L10 PtPd, biaxially strained by -0.75% in the (001) plane
functional: r²SCAN
calculated band gap: 0.00 eV

LaYNb2O8 [P2], biaxially strained by -0.75% in the (100) plane
functional: GGA-PBEsol
hole mass (harmonic mean over directions): 1.857 m_e
energy relative to the unstrained cell: 1.310 meV/atom
mean in-plane stress, positive in tension: -1.926 GPa

CaLaGaO4 [I4mm]
functional: DFT-LDA
calculated smallest direct gap: 3.539 eV

CoCu2Sn [P-6m2]
functional: GGA-PBEsol
remark: not the ground state
energy of formation: 0.46 eV per atom

HgF2 [Fm-3m]
functional: GGA-PBE
lowest optical phonon at the zone centre (negative if imaginary): 164.9 cm⁻¹
birefringence (extraordinary less ordinary index): 0.000

Mn2AlB2 MAB phase [Cmmm]
functional: GGA-PBEsol
lattice constant a: 2.877 Å
lattice constant b: 11.03 Å
lattice constant c: 2.807 Å
density: 5.910 g/cm³
mean distance to the nearest neighbour: 1.997 Å
expt.: a = 2.92, b = 11.08, c = 2.89 Å (diffraction, on the paper's own axes)

Pb2SeTe [Imma]
functional: GGA-PBEsol
energy of formation: -0.43 eV per atom

InGaPAs [R3m]
functional: DFT-LDA
remark: without LO-TO splitting
top optical phonon: 322 cm⁻¹